DFT (PBE) predicts that trigonal AgInOS (P3m1) has a volume of 20.2 Å³/atom.

Measurements on SrNbO3 (Pnma) find a volume of 13.07 Å³/atom (diffraction). DFT (PBE) gives cubic SrNbO$_{3}$ a volume of 13.4 Å³/atom.